crystal; symmetry; case; method; remark; volume [Å³/atom]; expt.
Zr₃Si₅C₈; P3m1; uniaxial [0001] strain of +2%; SevenNet-l3i5 (machine-learned potential); -; 13.0; -
Sr₂HfTiO₆ (strontium hafnium titanium oxide); Amm2; -2% equibiaxial strain in (001); GGA-PBEsol; -; 12.6; -
KLiNb₂Se₄ (potassium lithium niobium selenide); P-3m1; -; SevenNet-0 (machine-learned potential); -; 20.9; -
PtNiSi4; R-3m; at 2.5 GPa; PET-MAD-S 1.6 (machine-learned potential); -; 14.3; -
Mo₃WTe₈ (molybdenum tungsten telluride); Imm2; -; rev-vdW-DF2; -; 25.4; -
RuSi2; Fm-3m; -; CHGNet 0.3.0 (machine-learned potential); -; 15.8; -
Mn₄S₂TeSe; P-6m2; -; GGA-PBEsol; "not the ground state; doubtful"; 17.1; -
lanthanum lutetium oxide; P3m1; -; MACE-MPA-0+D3(BJ) (machine-learned potential); -; 14.2; -
CaSrHf₂O₆ (calcium strontium hafnium oxide); P4/mmm; at p = 2.5 GPa; GGA-PBEsol; -; 13.4; -
Ge₅SiN₈; Pm; uniaxial [010] strain of -1%; GGA-PBEsol; -; 12.0; -
paraelectric hexagonal yttrium manganate; P6₃/mmc; +2% equibiaxial strain in (10-10); GGA-PBE; -; 13.0; unstrained YMnO3 (P63cm): volume = 12.37 Å³/atom (180 K, diffraction)
Ba3NiGe5O14; P321; -; PBE+U; -; 14.8; -